Simulation summary

With HSE06, we obtain for AlCdNi2 (space group #123) a calculated band gap of 0.00 eV.
With TM, we obtain for indium bismuthide (InBi) (space group #187) (under uniaxial strain of -2% in the [0001] direction) (remark: doubtful: it relaxed to a cell whose proportions differ from the given one's by over 8%) a volume of 27.6 Å³ per atom. Experiment gives unstrained InBi (P4/nmm) a volume of 29.88 Å³/atom (diffraction).
Calculations on Se3TeVW (space group #12) with rev-vdW-DF2 yield a calculated band gap of 0.00 eV.
With PBEsol, we obtain for Fe2MnNb3 (space group #123) a density of states within about 0.2 eV of the Fermi level of 0.717 states/eV per atom, a spin polarisation near the Fermi level of 49.40 % and a largest spin moment on one atom of 1.133 μB.